Calculated properties

compound & space group & system & theory & remark & result & experimental value \\
\hline
ZrNb3O8 & P2/m & - & PBEsol & - & average distance from the Nb site to its 6 nearest neighbors 2.048 angstrom & - \\
Ga2AlAs2Sb & P3m1 & +1.5% uniaxial strain along [11-20], other dimensions held & PBE0+D3(BJ)-ATM & - & theoretical direct gap E_g,dir 1.162 eV & - \\
AuFeSe2 & Amm2 & - & HSE06 & - & largest local spin magnetic moment μ_spin 3.294 Bohr magnetons & - \\
CaCo2O4 & Pnma & uniaxial strain ∥ [100]: -0.5% & HSE06 & - & theoretical band gap 3.49 eV & - \\
B2 CoFe & Pm-3m & - & PBEsol & - & average DOS within approximately ±0.2 eV of the Fermi level 0.733 states/eV per atom; spin polarisation of the electronic states near the Fermi level -62.17 %; arithmetic mean of the Voigt and Reuss shear moduli 101.8 GPa; VRH-averaged elastic modulus E 264.4 GPa; single-crystal elastic constant C11 294.7 GPa; single-crystal elastic constant C12 179.9 GPa & - \\
Mn5O8 & C2/m & - & PBEsol & doubtful: this method may have relaxed the cell to another structure than the given one & distance from oxygen to the closest atom in its first coordination shell 1.860 angstrom; d_max from O to its first coordination shell 2.079 angstrom & - \\
CdZn3O4 & R3m & - & PBEsol & - & lowest zone-center optical phonon frequency (negative if imaginary) 40.30 cm⁻¹ & - \\
ordered In0.25Ga0.75Te0.5Se0.5 & P3m1 & -4.5% (0001) biaxial strain & PBE+D3(BJ) & - & atomic volume 26.5 Å3/atom & - \\
Hf2CoNiSi2 & R3m & uniaxial strain ∥ [0001]: -0.5% & PBEsol & - & atomic volume 15.6 Å3/atom & - \\
La2AlGaO6 & R-3 & - & PBE & - & CBM effective mass 1.99 m0 & - \\
cubic SrVO3 & Pm-3m & AFM, alternating (001) planes & PBE & - & cell length a 3.865 angstrom; volumetric mass density 5.367 g/cm^3; mean distance to the closest neighbouring atom 2.091 angstrom & SrVO3 (Pm-3m): a = 3.842 Å (diffraction) \\
Sr2PbTi3O9 & P4/mmm & - & TPSS & - & theoretical band gap 1.96 eV & - \\
KI & Pm-3m & +1.6% biaxial strain in the (110) plane & LDA & - & CBM effective mass 0.27 m0 & unstrained KI (phase not stated): electron mass 0.536 m_e (polaron mass, at 5 K or lower, cyclotron resonance) \\
MgCdHg3S5 & Imm2 & - & r2SCAN & - & lowest zone-center optical phonon frequency (negative if imaginary) 20.99 cm⁻¹ & - \\
TaS2 & - & 2D sheet & PBE & - & mean distance to the closest neighbouring atom 2.481 angstrom; thickness t measured between outermost atomic centres 3.064 angstrom; cell length a 3.379 angstrom; average distance from the S site to its 3 nearest neighbors 2.481 angstrom & - \\
LiNbO2 & P6_3/mmc & -2% (11-20) biaxial strain & PBEsol & - & total (electronic + ionic) dielectric constant 13.7 & - \\